{"compound": "intermetallic Sc3RuIr2In3", "space_group": "P-62m", "method": "DFT (PBEsol)", "remark": "doubtful", "density of states within about 0.2 eV of the Fermi level [states/eV per atom]": 0.825}
{"compound": "intermetallic Fe5Co2", "space_group": "C2/m", "method": "mBEEF", "net moment [μB/atom]": 2.4}
{"compound": "C40 TaSi2", "expt.": "shear modulus = 151 GPa (295 K, resonant ultrasound spectroscopy), Young's modulus = 359 GPa (295 K, resonant ultrasound spectroscopy), C11 = 375.3 GPa (resonant ultrasound spectroscopy), C12 = 78.4 GPa (resonant ultrasound spectroscopy), C13 = 90.1 GPa (resonant ultrasound spectroscopy)", "method": "DFT (PBEsol)", "density of states within about 0.2 eV of the Fermi level [states/eV per atom]": 0.369, "shear modulus (Hill average) [GPa]": 150.9, "Young's modulus (Hill average) [GPa]": 360.7, "elastic constant C11 [GPa]": 382.3, "elastic constant C12 [GPa]": 83.00, "elastic constant C13 [GPa]": 92.35}
{"compound": "intermetallic MnFeCoNi9", "space_group": "P4mm", "method": "WC", "calculated band gap [eV]": 0.0}
{"compound": "rutile SnO2", "space_group": "P4_2/mnm", "system": "(100) in-plane biaxial strain of +3%, no out-of-plane cell relaxation", "method": "r²SCAN+rVV10", "hole mass (harmonic mean over directions) [m_e]": 1.534, "energy relative to the unstrained cell [meV/atom]": 31.89, "mean in-plane stress, positive in tension [GPa]": 13.26}
{"compound": "PdSiP2", "space_group": "Ima2", "method": "r2SCAN meta-GGA", "density [g/cm³]": 4.420, "mean distance to the nearest neighbour [Å]": 2.248, "lattice constant a [Å]": 7.404, "lattice constant b [Å]": 7.869, "lattice constant c [Å]": 10.13, "mean distance from the Pd site to its 4 nearest neighbours [Å]": 2.322}
{"compound": "ZnCuSn2O6 (zinc copper tin oxide)", "space_group": "R3", "method": "r2SCAN meta-GGA", "density of states within about 0.2 eV of the Fermi level [states/eV per atom]": 0.421, "spin polarisation near the Fermi level [%]": -100, "largest spin moment on one atom [μB]": 0.673}
{"compound": "In2Ga3As5 (indium gallium arsenide)", "space_group": "Imm2", "system": "ε_biax = +2% in the (001) plane", "method": "GFN1-xTB (tight binding)", "volume [Å³/atom]": 25}